Formula	Space group	Functional	V/N [Å^3/atom]	experiment
CeIr2B2C	I4/mmm	r²SCAN	12.7	volume = 12.79 Å³/atom (diffraction)
CsLi(NH2)2	P6_222	r²SCAN+rVV10	11.6	-
Li2AlSn	P4/mmm	r²SCAN	18.2	-
CdSnS3	R-3	r²SCAN+rVV10	22.1	-
Tb2GeTe	R-3m	r²SCAN	27.9	-
RbB3O5	I-4	r²SCAN	12.4	RbB3O5 (P212121): volume = 12.75 Å³/atom (diffraction)
AgCu2AsTe4	I-42m	r²SCAN	28.0	-
Sc3ZnO	Pm-3m	r²SCAN	16.4	-